crystal	symmetry	method	remark	result	experimental value
Na2MoO4	Fd-3m	DFT (PBEsol)	without LO-TO splitting	highest optical phonon frequency at Γ 896 cm⁻¹	highest zone-centre phonon = 888 cm⁻¹ (cubic spinel, powder, 300 K, Raman spectroscopy)
MgCdZn$_{2}$O$_{4}$	#38	GW (G0W0@PBE)	-	theoretical minimum vertical band gap 1.743 eV	-
LuPtBi	#129	DFT (PBE)	doubtful: it includes the strain energy of another functional's geometry	energy per atom referenced to the F$\bar{4}$3m atomic arrangement 212.3 meV/atom	-
dilithium metasilicate (Li$_{2}$SiO$_{3}$)	#36	DFT (PBEsol)	-	formation energy from the elements -2.6 eV/atom	formation enthalpy = -1648.1 kJ/mol (298 K)
PbSnCO	#156	rev-vdW-DF2	-	formation energy from the elements 0.0 eV/atom	-
Al$_{3}$PAs$_{2}$	#44	DFT (PBEsol)	without LO-TO splitting	highest optical phonon frequency at Γ 417 cm⁻¹	-
Zr$_{2}$WVO$_{8}$	#65	DFT (PBEsol)	-	D(E) averaged from about 0.4 eV below to about 0.4 eV above E$_{F}$ 0.490 states/eV per atom; degree of spin polarisation around E$_{F}$ 60.29 %; maximum spin magnetic moment on a single atom 1.682 μB	-
Pb$_{4}$Ga	#139	PET-MAD-S 1.6 (machine-learned potential)	-	isotropic shear modulus μ (Hill approximation) 5.65 GPa; E$_{VRH}$ 16.27 GPa; C$_{11}$ 60.72 GPa; C$_{12}$ 36.26 GPa; C$_{13}$ 41.12 GPa; C$_{33}$ 52.23 GPa	-